We ran PET-OMAD-S (machine-learned potential) on zirconium niobium nitride (Zr2NbN3) (space group P-3m1) (+1.2% (11-20) biaxial strain) and found that its E_strained − E_unstrained is 4.542 meV/atom and its half-trace of the in-plane stress tensor (compression negative) is 5.301 GPa.
When TiZrCN (space group P4/mmm) (+1.5% [100] uniaxial strain) is calculated with SevenNet-0 (machine-learned potential) (remark: without LO-TO splitting), the highest Γ-point phonon frequency is 516 cm^-1.
In the lab, unstrained YCrO3 (Pnma) shows an ordered moment of 2.96 μB (for Cr, 4.2 K). We ran r2SCAN meta-GGA on YCrO3 (space group Pnma) (-2% biaxial strain in the (100) plane) (remark: not the ground state) and found that its reciprocal of the direction-averaged inverse hole effective mass is 2.627 m0, its maximum site-projected spin moment is 2.813 μB, its E_strained − E_unstrained is 9.816 meV/atom and its half-trace of the in-plane stress tensor (compression negative) is -7.087 GPa.
When 1T-TiSe2 (space group P-3m1) (+1.5% (0001) biaxial strain) is calculated with r2SCAN meta-GGA, the density of states within about 0.2 eV of the Fermi energy is 0.216 states/eV per atom and the average v_F is 3.579 10⁵ m/s.
When InSc2AlN4 (space group I-4m2) is calculated with GGA-PBE, the average volume per atom is 11.3 Å3/atom.
In experiments on unstrained SrZrO3 (Pnma), the volume is 13.79 Å³/atom (diffraction). When tetragonal SrZrO3 (space group I4/mcm) (+2.4% (001) biaxial strain) is calculated with CHGNet 0.3.0+D3(BJ) (machine-learned potential), the average volume per atom is 14.6 Å3/atom.
We ran GGA-PBEsol on titanium nitride (TiN) (space group P6_3/mmc) (remark: doubtful) and found that its average v_F is 3.731 10⁵ m/s.
When InAlAsSb (space group Pmm2) is calculated with GGA-PBE, the average volume per atom is 29.5 Å3/atom.
We ran PBE+D3(BJ) on ZrReS3Te (space group P3m1) (+1.2% (0001) biaxial strain) and found that its cell parameter a is 3.433 Å, its unit-cell edge length c is 12.40 Å, its ρ_calc is 6.578 g cm⁻³, its average distance from each atom to its closest neighbor is 2.533 Å, its shortest Te–neighbor distance in the first coordination shell is 2.924 Å and its longest Te–neighbour distance in the first coordination sphere is 2.924 Å.
We ran MEAM (force field) on the Co-Pd compound CoPd (space group R-3m) (pressurized to 3 GPa) and found that its average volume per atom is 13.0 Å3/atom.
We ran revTPSS on Nb2GeS (space group Imm2) and found that its average v_F is 3.415 10⁵ m/s.
We ran GGA-PBEsol on indium gallium phosphide (InGa2P3) (space group P3m1) (-1% [0001] uniaxial strain) and found that its average volume per atom is 21.7 Å3/atom.
We ran r2SCAN meta-GGA on lithium vanadium oxide (Li2V6O13) (space group C2/m) and found that its magnetic moment is 0.29 μB per atom.
We ran GGA-PBEsol on barium tin lead oxide (Ba2SnPbO6) (space group P4/mmm) (remark: without LO-TO splitting) and found that its highest Γ-point phonon frequency is 642 cm^-1.
When barium sodium sulfide (BaNa2S2) (space group P-3m1) is calculated with GGA-PBEsol, the single-crystal elastic constant C13 is 25.35 GPa, the single-crystal elastic constant C33 is 57.86 GPa, the single-crystal elastic constant C44 is 24.81 GPa, the Voigt-Reuss-Hill Poisson ratio ν_VRH is 0.257, the isotropic aggregate V_P is 4.601 km s⁻¹ and the shear sound speed (polycrystalline) is 2.631 km s⁻¹.
When η-Ta2N3 is calculated with PET-OMAD-S (machine-learned potential), the average volume per atom is 9.8 Å3/atom.
We ran CHGNet 0.3.0 (machine-learned potential) on copper silver oxide (CuAg7O4) (space group R-3m) (-1% (10-10) biaxial strain) and found that its average volume per atom is 17.9 Å3/atom.
We ran GGA-PBE on Pb2SbBr (space group P3m1) (+0.75% (0001) biaxial strain) and found that its average volume per atom is 39.7 Å3/atom.
When gadolinium manganese antimonide (GdMnSb3) (space group Pbcm) is calculated with PBE+U, the ΔE_f is -0.47 eV/atom.
We ran GGA-PBE on Ag6STeI2 (space group C2) (-0.75% [001] uniaxial strain) and found that its reciprocal of the direction-averaged inverse hole effective mass is 0.857 m0, its E_strained − E_unstrained is 0.073 meV/atom and its uniaxial stress (tension positive) is -0.122 GPa.
We ran GGA-PBE on magnesium iron tin hydride (MgFeSn2H6) (space group Amm2) and found that its magnetic moment is 0.15 μB per atom.
We ran DFT-LDA on indium scandium aluminum nitride (In3Sc2AlN6) (space group P31m) (remark: doubtful) and found that its reciprocal of the direction-averaged inverse hole effective mass is 0.639 m0.
We ran PET-OMAD-S (machine-learned potential) on HfTi3Si3Ge (space group Pm) and found that its bulk modulus B is 140 GPa.
We ran DFT-LDA on a sheet of As6SSe4Te4 (remark: doubtful) and found that its ionisation energy is 5.44 eV.